Crystal & Symmetry & System & Theory & Remark & Result & lab value \\
\hline
AgCd$_{2}$AlS$_{4}$ & I-42m & - & DFT-r2SCAN & - & electron effective mass 0.20 electron masses & - \\
BeCdGe$_{2}$As$_{4}$ & I-4 & - & DFT-r2SCAN & - & electron effective mass 0.21 electron masses & - \\
MgLaRhSi2 & I-4m2 & - & DFT-HSE06 & - & volume 18.7 Å³ per atom & - \\
CaAg2In & Fm-3m & - & DFT-r2SCAN & without LO-TO splitting & highest zone-center phonon 197 cm⁻¹ & - \\
K$_{2}$AgSbO$_{4}$ & I-4 & - & vdW-DF3-opt2 & - & volume 18.1 Å³ per atom & - \\
ScPd4Au & F-43m & - & SevenNet-0 (machine-learned potential) & - & formation energy -0.48 eV per atom & - \\
Ba$_{3}$Ca$_{3}$Bi$_{2}$SbH$_{3}$ & R32 & - & DFT-PBEsol & - & bulk modulus 34 GPa & - \\
Pb$_{3}$CdSeTe$_{3}$ & Amm2 & - & GFN1-xTB (tight binding) & doubtful: it relaxed to a cell whose proportions differ from the given one's by over 8% & lowest optical phonon at the zone centre (negative if imaginary) 26.36 cm⁻¹ & - \\
ZrTiPdIn & P4mm & - & WC & - & density of states within about 0.2 eV of the Fermi level 0.986 states/eV per atom & - \\
LaYAg$_{2}$Te$_{4}$ & P2$_{1}$ & - & DFT (LDA) & - & electron effective mass 0.54 electron masses & - \\
La$_{2}$AgSi & Fm-3m & - & BLYP & without LO-TO splitting & highest zone-center phonon 151 cm⁻¹ & - \\
FeB & Cmcm & -1.2% biaxial strain in the (001) plane & DFT-r2SCAN & - & volume 7.9 Å³ per atom & unstrained FeB (Pnma): volume = 8.23 Å³/atom (300 K, diffraction) \\